First-principles data

Within r²SCAN+rVV10, Ga₄SnSb₂Te [No. 82] is found to have a formation energy of -0.18 eV per atom.
Within r2SCAN meta-GGA, β-tin Ge [I41/amd] (no spin) is found to have a density of 6.46 g/cm³, a cohesive energy of 3.52 eV/atom and a states at Fermi level of 0.356 per eV per atom. In experiments on Ge (Fd-3m), the cohesive energy is 377 kJ/mol (heat of atomization). In experiments on Ge (diamond, Fd-3m), the density is 5.32 g/cm³ (298 K).
Within r²SCAN+rVV10, SiS [Cmc21] is found to have a binding energy of a hydrogen-like donor of 96.7 meV, an orbital radius of a hydrogen-like donor of 8.4 Å and a static permittivity that screens a point charge of 9.0.
Within r2SCAN meta-GGA, a (103)-oriented surface of CeRh₂GeSi [No. 107] is found to have a surface energy of 1.40 J/m².
Within DD-RSH-CAM with spin-orbit coupling, Hf₂TiO₆ [No. 60] is found to have a calculated excess of the least direct gap over the band gap by DD-RSH-CAM of 0.03 eV.
Within r2SCAN meta-GGA, a (001)-oriented surface of Sc₂CoGa₈ [No. 123] (treated as non-magnetic) is found to have a surface energy of 1.10 J/m².
Within r2SCAN meta-GGA, Ca3BN3 [P4/mmm] is found to have a volume of 14.6 Å³ per atom. As measured, it has a volume of 14.78 Å³/atom (diffraction).
Within r2SCAN meta-GGA, hexagonal La2O3 [P-3m1] (remark: without LO-TO splitting) is found to have a highest zone-center phonon of 441 cm⁻¹. Measurements on it find a highest zone-centre phonon of 408 cm⁻¹ (single crystal, Raman spectroscopy).
A (001)-oriented surface of K₂Se₂O₇ [No. 15] was studied in r²SCAN+rVV10, where its surface energy equals 0.34 J/m².
Within DFT (PBEsol), a (01-15)-oriented surface of Sc₈Ti₉RhB₃₆ [No. 166] is found to have a surface energy of 3.36 J/m².
A (010)-oriented surface of olivine-type magnesium thioaluminate was studied in r2SCAN meta-GGA, where its surface energy equals 0.71 J/m².
Within r2SCAN meta-GGA, Ag₃TaTe₄ [No. 215] is found to have a shear modulus of 10 GPa and a Young's modulus of 26 GPa.